Q: What does r2SCAN+U give for the actinium cobalt manganese oxide Ac3CoMn2O9 [P-3m1]?
A: The volume is 12.3 Å³ per atom.

Task: estimate the r²SCAN result for the manganese rhodium copper boride Mn2Rh5CuB2 [P4/mbm].
Answer: volume 12.3 Å³ per atom

Q: What does r²SCAN give for intermetallic Mg17PdAl11 [Cm]?
A: The volume is 19.4 Å³ per atom.

Task: estimate the r²SCAN result for intermetallic TiNi2Al5 [I4/mmm].
Answer: volume 13.7 Å³ per atom

Q: What does r2SCAN+rVV10 give for AsTe3 [R-3m]?
A: The volume is 28.4 Å³ per atom.

Task: estimate the r²SCAN result for intermetallic Co3RuIr4 [P4/mmm].
Answer: volume 12.9 Å³ per atom

Q: What does r²SCAN give for BaMgGa2 [P21/m]?
A: The volume is 28.5 Å³ per atom.

Q: What does r²SCAN give for intermetallic Y2RhIrZn [Imm2]?
A: The volume is 19.8 Å³ per atom.

Task: estimate the r2SCAN+rVV10 result for Ba2Sn4Bi5 [C2/m].
Answer: volume 34.6 Å³ per atom

Q: What does r²SCAN give for Sc5Cu2 [C2/c]?
A: The volume is 20.6 Å³ per atom.

Q: What does r2SCAN+rVV10 give for the sodium thallium strontium iodide NaTlSrI4 [Imma]?
A: The volume is 41.5 Å³ per atom.

Task: estimate the r²SCAN result for the calcium nickel silicide Ca2Ni3Si5 [Ibam].
Answer: volume 15.1 Å³ per atom

Task: estimate the r²SCAN result for intermetallic Ca2Ni2In [Immm].
Answer: volume 20.8 Å³ per atom

Q: What does r2SCAN+rVV10 give for the lanthanum rhodium telluride La3RhTe2 [I4/mmm]?
A: The volume is 31.8 Å³ per atom.

Experiment gives InPO4 (Cmcm) a volume of 11.75 Å³/atom (diffraction).
Q: What does r²SCAN give for InPO4 [I4_1/amd]?
A: The volume is 11.0 Å³ per atom.

Q: What does r²SCAN give for Mg2Ga2Al3 [C2/m]?
A: The volume is 18.2 Å³ per atom.

Task: estimate the r²SCAN result for CaHg4F10 [I4/m].
Answer: volume 14.1 Å³ per atom

Q: What does r²SCAN give for intermetallic Au5Ga [P2_1/m]?
A: The volume is 17.5 Å³ per atom.

Task: estimate the r²SCAN result for the iridium platinum phosphide IrPtP [F-43m].
Answer: volume 14.8 Å³ per atom

Q: What does r2SCAN+rVV10 give for Cs2Si2S5 [C2/c]?
A: The volume is 30.0 Å³ per atom.

Task: estimate the r2SCAN+U result for Mn12O17F7 [P1].
Answer: volume 10.1 Å³ per atom

Q: What does r2SCAN+rVV10 give for Y3Ag3Bi4 [I-43d]?
A: The volume is 25.6 Å³ per atom.

Q: What does r²SCAN give for SrPdO(PO4) [C2/c]?
A: The volume is 13.0 Å³ per atom.

Task: estimate the r2SCAN+rVV10 result for Na4La3CeSe8 [R-3m].
Answer: volume 27.9 Å³ per atom

Task: estimate the r²SCAN result for the lanthanum yttrium rhodium boride LaYRh6B4 [Pmmm].
Answer: volume 13.4 Å³ per atom

Q: What does r²SCAN give for the calcium silver germanide Ca3Ag2Ge3 [Cmcm]?
A: The volume is 22.4 Å³ per atom.

Q: What does r²SCAN give for Sr5Pd2Ge [I4/mcm]?
A: The volume is 31.7 Å³ per atom.

Q: What does r²SCAN give for intermetallic ScIrGa5 [P4/mmm]?
A: The volume is 17.0 Å³ per atom.

Task: estimate the r²SCAN result for the lanthanum platinum silicide LaPt3Si [P4mm].
Answer: volume 18.7 Å³ per atom

Task: estimate the r²SCAN result for La3YGe2 [Immm].
Answer: volume 29.6 Å³ per atom

Q: What does r2SCAN+U+rVV10 give for CsRbFe2Cl8 [C2/m]?
A: The volume is 32.5 Å³ per atom.

Task: estimate the r²SCAN result for the manganese nitride Mn4N3 [I4/mmm].
Answer: volume 10.1 Å³ per atom